Calculated properties

Q: What does GFN1-xTB (tight binding) give for alpha-elemental tin?
A: The shear modulus (Hill average) is 17.17 GPa, the Young's modulus (Hill average) is 46.95 GPa, the elastic constant C11 is 74.70 GPa, the elastic constant C12 is 50.93 GPa, the elastic constant C44 is 21.97 GPa and the Poisson's ratio (Hill average) is 0.367.
Measurements on it find a C11 of 69 GPa (cubic, single crystal), a C12 of 29 GPa (diamond) and a C44 of 36.2 GPa (inelastic neutron scattering). Measurements on Sn (I41/amd) find a Poisson's ratio of 0.36. Measurements on Sn (tetragonal (white tin), I41/amd) find a Young's modulus of 53 GPa. Measurements on Sn (β, I41/amd) find a shear modulus of 18 GPa.

Q: What does PET-MAD-S 1.6 (machine-learned potential) give for CuPt-type AlInP2 (ε_biax = -3.6% in the (0001) plane, all other strains zero)?
A: The energy relative to the unstrained cell is 35.02 meV/atom and the mean in-plane stress, positive in tension is -7.318 GPa.

Task: estimate the PET-OMAD-S+D3(BJ) (machine-learned potential) result for InTe [P63/mmc].
Answer: volume 33 Å³/atom
As measured, InTe (Fm-3m) has a volume of 29.22 Å³/atom (diffraction).

Task: estimate the AM05 result for cubic CdMg3O4 [Pm-3m, #221] (ε_biax = -1.5% in the (111) plane, all other strains zero).
Answer: mean electron effective mass 0.27 m_e

Task: estimate the PBEsol result for zinc-blende lead monoselenide (remark: without LO-TO splitting).
Answer: highest zone-center phonon frequency 124 cm-1
In the lab, PbSe (NaCl type, Fm-3m) shows a zone-centre TO phonon of 44 cm⁻¹ (77 K).

Task: estimate the RPBE result for monoclinic ZrHf3O8 [C2/c, #15] (remark: doubtful).
Answer: hole mass (harmonic mean over directions) 1.276 m_e

Q: What does PBEsol give for monoclinic FeCaSi2O6 [C2/c, #15] ((100) biaxial strain, ε = +2%)?
A: The largest spin moment on one atom is 3.409 μB, the energy relative to the unstrained cell is 4.650 meV/atom and the mean in-plane stress, positive in tension is 3.243 GPa.

Q: What does PBE give for cubic GaFe3 [Fm-3m, #225] (with the lattice vectors of Fe3Si)?
A: The density of states within about 0.2 eV of the Fermi level is 0.781 states/eV per atom, the mean Fermi velocity is 2.598 10⁵ m/s, the spin polarisation near the Fermi level is -34.23 % and the largest spin moment on one atom is 2.322 μB.
When unstrained GaFe3 (Fm-3m) is measured, the ordered moment is 2.18 μB (for Fe, 298 K, site D).